tetragonal Mg2RhIn (space group No. 119) was studied in DFT-r2SCAN, where its Vzz(Rh) equals -2.35 ×10²¹ V/m², its Rh quadrupolar asymmetry parameter ηQ equals 0.00, its Vzz(In) equals -6.19 ×10²¹ V/m², its In quadrupolar asymmetry parameter ηQ equals 0.00, its modulus of the indium nuclear quadrupole coupling e²Qq/h equals 116 MHz and its maximum indium nuclear quadrupole resonance (NQR) frequency equals 19.3 MHz.
Within r2SCAN+rVV10, orthorhombic TlGaGeTe3 (space group No. 63) is found to have a PDOS(EF) of tellurium 5s orbitals per eV per atom of Te of 0.00 and a PDOS(EF) of tellurium 5p orbitals per eV per atom of Te of 0.016.
Within r2SCAN+rVV10, orthorhombic La5Ga2Bi2 (space group No. 64) is found to have a plasma frequency ωp of 1.01 eV, a √⟨v_F²⟩ of 1.62 ×10⁵ m/s, a product of resistivity and mean free path of 88.4 ×10⁻¹⁶ Ω m², a ħω_p,min of 0.85 eV, a largest intraband plasma frequency of 1.12 eV and a ρλ product along the best axis of 74.5 ×10⁻¹⁶ Ω m².
tetragonal MgMn2O4 (space group No. 141) was studied in r2SCAN+U, where its VB1–VB2 splitting in the spin channel of the VBM equals 0.05 eV.
Within DFT-r2SCAN, hexagonal Ta3VS6 (space group No. 182) is found to have a modulus of the sulfur nuclear quadrupole coupling e²Qq/h of 4.07 MHz and a maximum sulfur nuclear quadrupole resonance (NQR) frequency of 2.04 MHz.
monoclinic Mg8Ga2Si (space group No. 12) was studied in DFT-r2SCAN, where its DOS(EF) equals 0.27 per eV per atom.
orthorhombic CuPSe (space group No. 62) was studied in DFT-r2SCAN, where its incompressibility equals 78 GPa.
Within DFT-r2SCAN, Ta2NbMo8 (space group C2/m) is found to have a volume per atom of 16.2 A^3/atom.
Within DFT-r2SCAN, orthorhombic Yb2RuB6 (space group No. 55) is found to have a total magnetic moment per atom of 0.00 μ_B/atom.
orthorhombic Ca2Au3Al (space group No. 69) was studied in DFT-r2SCAN, where its Au 5d orbital occupancy per atom equals 9.8, its mean energy of the filled gold 5d states measured from the Fermi level equals -4.69 eV, its Al 3p orbital occupancy per atom equals 2.7 and its mean energy of the filled aluminum 3p states measured from the Fermi level equals -2.58 eV.
Cu2Br3F (space group C2/m) was studied in r2SCAN+U+rVV10, where its first-neighbor distance r(Cu–F) equals 2.04 angstrom and its first-neighbor distance r(Cu–Br) equals 2.39 angstrom.
hexagonal RaGa2O4 (space group No. 182) was studied in r2SCAN shifted to the HSE06 gap, where its static refractive index n(0) equals 1.76, its electronic contribution to the dielectric constant equals 3.10, its index of refraction n for 589 nm light equals 1.79, its optical birefringence (λ → ∞) equals 0.020, its refractive-index anisotropy at 589 nm equals 0.022 and its constringence equals 40.
Within r2SCAN+rVV10, triclinic C10H10N2O (space group No. 2) is found to have a volume per atom of 8.6 A^3/atom. Measurements on it find a volume of 9.31 Å³/atom (173 K, diffraction).
monoclinic Co3(PO4)2·H2O (space group No. 14) was studied in r2SCAN+U, where its effective hole mass parallel to b equals 13 m₀ and its mh* along a equals 38 m₀.
RbNaMg2P2 (space group P4mm) was studied in r2SCAN+rVV10, where its electron eff. mass (ab plane) equals 0.23 m₀ and its electron effective mass along [001] equals 0.31 m₀.
Within DFT-r2SCAN, CsInP2O7 (space group P21/c) is found to have a dE_g/dP of 92.8 meV/GPa, a calculated ∂Eg/∂(ln V) of -5.12 eV and a bulk modulus B of 55.1 GPa.
Ag2Ta4O11 (space group R-3c) was studied in r2SCAN shifted to the HSE06 gap, where its static refractive index n(0) equals 2.21, its electronic contribution to the dielectric constant equals 4.89, its index of refraction n for 589 nm light equals 2.27, its optical birefringence (λ → ∞) equals 0.080, its refractive-index anisotropy at 589 nm equals 0.098 and its constringence equals 26.
Within DFT-r2SCAN, triclinic Eu3BiO7 (space group No. 2) is found to have an effective mass of holes at 14° to the ac-plane normal of 4.8 m₀, a hole effective mass at 5° from the c axis of 9.4 m₀ and a valence-band hole effective mass at an angle of 23° to the reciprocal axis a* of 13 m₀.
Bi6NpO12 (space group R-3) was studied in DFT-r2SCAN, where its VB1–VB2 splitting in the spin channel of the VBM equals 0.15 eV and its absolute VBM↑–VBM↓ separation equals 0.13 eV.
tetragonal Nb5Mo4 (space group No. 139) was studied in DFT-r2SCAN, where its spectral extent of optical hyperbolicity equals 0.00 eV and its mean ε2 over 800–2500 nm (interband only, no Drude term) equals 44.
cubic K2S (space group No. 225) was studied in r2SCAN+rVV10, where its effective mass of electrons equals 0.38 m₀.
Ba4SeS3 (space group Cmmm) was studied in r2SCAN+rVV10, where its effective mass of electrons equals 0.44 m₀.
Within r2SCAN+rVV10, monoclinic C4H10ClF2N (space group No. 14) is found to have a Vzz(N) of -2.45 ×10²¹ V/m², a N quadrupolar asymmetry parameter ηQ of 0.83, a modulus of the nitrogen nuclear quadrupole coupling e²Qq/h of 1.21 MHz, a maximum nitrogen nuclear quadrupole resonance (NQR) frequency of 1.16 MHz, a Vzz(Cl) of -2.95 ×10²¹ V/m² and a Cl quadrupolar asymmetry parameter ηQ of 0.71.
Within r2SCAN+rVV10 shifted to the HSE06 gap, orthorhombic CuP4S3I (space group No. 64) is found to have an index of refraction for a-polarized light (589 nm) of 2.65, an index of refraction along b at a wavelength of 589 nm of 2.86 and a refractive index nc at 589 nm of 2.64.
Gd2W2O9 (space group P21/c) was studied in DFT-r2SCAN, where its elastic constant C46 equals 2.1 GPa.
Within r2SCAN+U, monoclinic Li4MnTiO6 (space group No. 5) is found to have a dE_g/dP of 16.2 meV/GPa, a calculated ∂Eg/∂(ln V) of -1.91 eV, a calculated rate of change of the minimum vertical gap with the natural logarithm of volume of -2.14 eV, a logarithmic derivative of the magnetic moment with respect to volume of 0.24 and a bulk modulus B of 118 GPa.
monoclinic C2H8N10O4 (space group No. 14) was studied in r2SCAN+rVV10, where its effective mass of electrons at an angle of 16° to [10−1] equals 7.5 m₀, its effective mass of electrons at an angle of 23° to the normal of the (100) plane equals 13 m₀ and its effective electron mass in the b direction equals 15 m₀.
tetragonal Sc5RuAu4 (space group No. 123) was studied in DFT-r2SCAN, where its L* equals 70, its CIELAB a* equals 3, its b* value equals 8 and its CIELAB chroma equals 8.
cubic ScRuPtGa (space group No. 216) was studied in DFT-HSE06, where its calculated SOC-corrected band gap equals 0.00 eV.
scheelite-type YVO4 (space group No. 88) was studied in DFT-r2SCAN, where its elastic constant C16 equals 26.7 GPa.
triclinic C11H16Cl2N2OPdS (space group No. 2) was studied in r2SCAN+rVV10, where its effective mass of electrons at an angle of 19° to [10−1] equals 8.9 m₀ and its effective mass of electrons at an angle of 20° to [101] equals 22 m₀.
Within DFT-r2SCAN, tetragonal ScRu2Ga (space group No. 123) is found to have a site-resolved magnetic moment (Ru) of 0.19 Bohr magnetons.